rhombohedral CoPd [R-3m], at p = 3 GPa by DFT-PBEsol → average volume per atom 12.6 Å3/atom
orthorhombic Ta2O5 [Cmmm], +1% uniaxial strain parallel to [010] by DFT (LDA) → average volume per atom 13.5 Å3/atom [measured: unstrained Ta2O5 (Pmmm): volume = 12.73 Å³/atom (diffraction)]
monoclinic LiBiV2O7 [C2], -0.8% uniaxial strain parallel to [001] by MACE-MPA-0 (machine-learned potential) → average volume per atom 14.7 Å3/atom
monoclinic InGa3O6 [Cm] by PET-MAD-S 1.6 (machine-learned potential) → average volume per atom 11.4 Å3/atom
orthorhombic InGaAsSb [Pmm2] by DFT (LDA) → average volume per atom 28.0 Å3/atom
GaAl2P2Sb [P3m1] by MS2 → average volume per atom 23.3 Å3/atom
In4Al2N3Sb3 [Cm] by DFT (LDA) → average volume per atom 20.1 Å3/atom
tetragonal In2PAs [I-42d], +1.5% uniaxial strain parallel to [001] by DFT (LDA) → average volume per atom 26.3 Å3/atom